DFT results

Formula; Space group; System; Functional; Volume [Å³/atom]; experimental value
orthorhombic VTiTbN₄; Pnma; -; r2SCAN meta-GGA; 12.8; -
cubic WN₂; Fd3̄m; spin polarization neglected; r2SCAN meta-GGA; 25.6; WN2 (R-3m): volume = 13.18 Å³/atom (diffraction)
CrSnF7; P2/c; -; r2SCAN+U+rVV10; 11.3; -
rhombohedral Th₉La₃Sb₁₃Te₃; R3; -; r2SCAN+rVV10; 30.5; -
orthorhombic Ru₃Se₅F₂; Pca2₁; -; r2SCAN+rVV10; 16.7; -
Nb5N2; P312; -; r2SCAN meta-GGA; 14.3; -
orthorhombic Ni₂SbP; Pmma; -; r2SCAN+rVV10; 14.5; -
cubic PdScAs; F4̄3m; -; r2SCAN meta-GGA; 18.9; -
hexagonal Sn₂BaSb₂; P6₃/mmc; -; r2SCAN+rVV10; 33.9; -
cubic HfOSe; P2₁3; -; r2SCAN+rVV10; 16.1; -
monoclinic NiAl₂P₂S₈; C2/m; -; r2SCAN+rVV10; 19.9; -
triclinic SiTeS₄; P1; -; r2SCAN+rVV10; 27.9; -